Computed values

According to GFN1-xTB (tight binding), Co1 Ni1 Si4 [#123] has a V/N of 14.2 Å³ per atom.

At the DFT (LDA) level, SrTiO2Se [Pmm2] (at 5 GPa) shows a min. optical phonon freq. at Γ (imag. as negative) of -124.2 cm⁻¹.

At the DFT-PBEsol level, Hf2 N5 Ta3 [#166] (using the Hf2W3N5 cell parameters) shows a mean nearest-neighbor separation of 2.192 angstrom and an average distance from the Ta site to its 6 nearest neighbors of 2.183 angstrom.

According to DFT-PBE, Al3 O6 Sc1 [#164] (at a pressure of 12 GPa) has a min. optical phonon freq. at Γ (imag. as negative) of 143.3 cm⁻¹ and an average high-frequency dielectric constant of 3.638.

At the WC level, Au2 Tl1 Y1 [#225] (at a pressure of 1.5 GPa) shows a DOS within ~0.2 eV of EF of 0.441 states/eV per atom and an avg. Fermi velocity vF of 8.572 10⁵ m/s.

At the DFT-PBEsol level, Ge1 Ir2 Ni6 Si7 [#6] shows a V/N of 12.7 Å³ per atom.

Experimentally, Sn (I41/amd) has a bulk modulus of 55 GPa (298 K). At the MACE-MPA-0+D3(BJ) (machine-learned potential) level, Sn [I4/mmm] shows a B0 of 40 GPa.

At the GFN1-xTB (tight binding) level, TaW2MoS8 [Pmm2] (+1.6% uniaxial strain along [100]) shows a V/N of 17.2 Å³ per atom.

According to SevenNet-l3i5 (machine-learned potential), HfTiCr2N4 [P2/m] has a polycrystalline shear modulus in the Voigt-Reuss-Hill approximation of 52.02 GPa, a Young's modulus (Voigt–Reuss–Hill average) of 142.0 GPa, a Poisson's ratio (Voigt–Reuss–Hill average) of 0.365, a longitudinal wave velocity of the polycrystalline aggregate of 5.386 km s⁻¹, a transverse wave speed cT in a polycrystalline solid of 2.486 km s⁻¹ and a Debye temperature from elastic wave velocities of 393.3 K.

According to DFT-PBEsol, a two-dimensional (2D) nanosheet of Cl2 In1 Se2 Y1 has a calculated minimum direct energy gap of 2.460 eV.

When BeO (wurtzite, P63mc) is measured, the band gap is 10.6 eV. According to DFT-PBEsol, zinc-blende beryllium oxide has a calculated minimum direct energy gap of 7.219 eV.

When Ga1 Mn1 Ni2 (Fm-3m) is measured, the bulk modulus is 146 GPa (L2_1). At the DFT-PBEsol level, Ga1 Mn1 Ni2 [#225] shows a B0 of 185 GPa.

In the lab, unstrained NbS (P63/mmc) shows a volume of 15.42 Å³/atom (diffraction). At the DFT-PBEsol level, NiAs-type niobium monosulfide ((0001) in-plane biaxial strain of +1%) shows a V/N of 15.3 Å³ per atom.

At the DFT-PBEsol level, monoclinic hafnium oxide (+1% biaxial strain in (010), no Poisson relaxation) shows an electron effective mass of 1.47 m_e.

According to DFT (LDA), TiTaN2 [P-6m2] has a DOS within ~0.2 eV of EF of 0.429 states/eV per atom and an avg. Fermi velocity vF of 3.935 10⁵ m/s.

At the MACE-MPA-0 (machine-learned potential) level, Mg4 N4 V1 [#215] shows a ΔHf of -0.45 eV/atom.

According to DFT-r2SCAN, O9 S1 Te2 [#65] (at a pressure of 8 GPa) has a V/N of 12.2 Å³ per atom.

According to DFT (LDA), Nb1 S1 Se1 [#186] has a V/N of 19.8 Å³ per atom.

As measured, Ca1 Pb3 (Pm-3m) has a volume of 29.25 Å³/atom (diffraction). At the PET-OMAD-S (machine-learned potential) level, Ca1 Pb3 [#221] shows a V/N of 28.7 Å³ per atom.

In experiments on unstrained Ba1 Co1 F4 (Cmc21), the ordered moment is 3.4 μB (for Co, 4.7 K). According to DFT (LDA), Ba1 Co1 F4 [#36] ((001) in-plane biaxial strain of -0.5%) has a largest atomic spin magnetic moment of 2.648 Bohr magnetons.

According to PBE+U, Eu1 Pd2 Si1 [#62] has a largest atomic spin magnetic moment of 6.710 Bohr magnetons.

According to DFT-PBEsol, NiAs-type manganese selenide [#194] (+2% biaxial strain in (0001), no Poisson relaxation) has a magnetic moment of 0.00 μB/atom.

At the DFT-r2SCAN level, beta-germanium nitride shows a V/N of 12.3 Å³ per atom.

At the PET-MAD-S 1.6 (machine-learned potential) level, B2 ruthenium aluminide [#221] ((111) in-plane biaxial strain of +1.5%) (remark: without LO-TO splitting) shows a highest Γ-point phonon frequency of 330 cm⁻¹.

At the DFT-PBE level, Ge1 Ir1 Pt1 Si1 [#6] ((001) in-plane biaxial strain of +3%) shows a length of lattice vector a of 5.707 angstrom, a lattice parameter b of 3.749 angstrom, a unit-cell parameter c of 6.036 angstrom, a volumetric mass density of 12.55 g cm⁻³, a mean nearest-neighbor separation of 2.448 angstrom and a shortest Si–neighbor distance in the first coordination shell of 2.412 angstrom.

According to DFT-PBEsol, Nb1 O4 V1 [#113] (-2.4% biaxial strain in (110), no Poisson relaxation) has a mean nearest-neighbor separation of 1.927 angstrom, a shortest Nb–neighbor distance in the first coordination shell of 1.937 angstrom and a largest Nb–ligand distance in the first coordination shell of 2.028 angstrom.

According to DFT (LDA), Cd2 F6 Hg1 [#12] has an electron effective mass of 0.34 m_e.

At the PET-OMAD-S (machine-learned potential) level, C5 Mo4 Ti4 [#8] ((010) in-plane biaxial strain of +2%) shows a V/N of 12.1 Å³ per atom.

According to DFT-PBEsol, SrZrRu6Si4 [P6/mmm] (at 2 GPa) has a DOS within ~0.4 eV of EF of 0.825 states/eV per atom.

According to LAK, a two-dimensional (2D) nanosheet of Cl6 Ni1 Ru1 has a CBM depth below vacuum of 6.13 eV.

In experiments on Pt3Sn (Pm-3m) at ambient pressure, the volume is 16.00 Å³/atom (diffraction). At the DFT (LDA) level, Cu3Au-type Pt3Sn (at a pressure of 6 GPa) shows a V/N of 15.3 Å³ per atom.

According to DFT-PBEsol, SiSn [I-4m2] has a length of lattice vector a of 5.300 angstrom, a unit-cell parameter c of 2.992 angstrom, a volumetric mass density of 5.800 g cm⁻³ and a mean nearest-neighbor separation of 2.754 angstrom.